{"formula": "rhombohedral In2Al3As3Bi2", "sg": "R3m, No. 160", "xc": "PET-OMat-S (machine-learned potential)", "elastic constant C44 [GPa]": 16.66, "Poisson's ratio (Voigt–Reuss–Hill average)": 0.334, "longitudinal sound speed in the polycrystalline material [km/s]": 3.455, "polycrystalline transverse sound velocity [km/s]": 1.724, "Debye temperature from elastic constants [K]": 186.7}
{"formula": "orthorhombic Ta2O5 (tantalum pentoxide)", "sg": "Pmmn, No. 59", "case": "under 10 GPa", "xc": "r2SCAN", "calculated bandgap [eV]": 2.72, "expt.": "Ta2O5 (phase not stated) at ambient pressure: band gap = 3.9 eV"}
{"formula": "cubic BaO (barium oxide)", "sg": "F-43m, No. 216", "xc": "PBEsol", "remark": "without LO-TO splitting", "highest Γ-point phonon frequency [cm^-1]": 270, "expt.": "BaO (Fm-3m): highest zone-centre phonon = 146 cm⁻¹ (infrared TO mode)"}
{"formula": "tetragonal RbAgSe", "sg": "P4/nmm, No. 129", "xc": "r2SCAN", "remark": "without LO-TO splitting", "highest Γ-point phonon frequency [cm^-1]": 133}
{"formula": "cubic CuPF6 (copper(I) hexafluorophosphate)", "sg": "Fm-3m, No. 225", "xc": "PBEsol", "Poisson's ratio (Voigt–Reuss–Hill average)": 0.451, "longitudinal sound speed in the polycrystalline material [km/s]": 4.070, "polycrystalline transverse sound velocity [km/s]": 1.211, "Debye temperature from elastic constants [K]": 170.6}
{"formula": "monoclinic Hf2SnPtSe8", "sg": "P2/m, No. 10", "xc": "r2SCAN+D3(BJ)", "a [Å]": 6.465, "lattice parameter b [Å]": 3.755, "lattice constant c [Å]": 12.25, "ρ_calc [g/cm3]": 7.273, "average nearest-neighbor distance [Å]": 2.623, "conventional unit-cell parameter β [degrees]": 90.78}
{"formula": "orthorhombic LaYAg2", "sg": "Amm2, No. 38", "xc": "r2SCAN", "D(E) averaged from about 0.2 eV below to about 0.2 eV above EF [states/eV per atom]": 0.907, "average vF [10⁵ m/s]": 2.886, "Drude ħω_p (rms average over x, y and z) [eV]": 3.204, "direction-averaged resistivity scaling figure of merit (ρ0λ) [10⁻¹⁶ Ω m²]": 17.39}
{"formula": "Sr2AgAs", "sg": "R-3m", "xc": "LDA", "remark": "doubtful: it relaxed to a cell whose proportions differ from the given one's by over 8%", "cell volume per atom [Å3/atom]": 30.6}
{"formula": "hexagonal YIr3B2", "sg": "P6/mmm, No. 191", "xc": "r2SCAN", "a [Å]": 5.449, "lattice constant c [Å]": 3.119, "ρ_calc [g/cm3]": 14.23, "average nearest-neighbor distance [Å]": 2.366}
{"formula": "orthorhombic BaZnGa", "sg": "Imm2, No. 44", "xc": "HSE03+SOC", "calculated bandgap [eV]": 0.00}
{"formula": "orthorhombic LuGeBi", "sg": "Cmcm, No. 63", "case": "lattice parameters set to YGeBi values", "xc": "HSE06", "calculated bandgap [eV]": 0.00}
{"formula": "Ta2V2CN3", "sg": "Pmm2", "xc": "PBEsol", "electrical resistivity at 300 K [μΩ cm]": 26.2}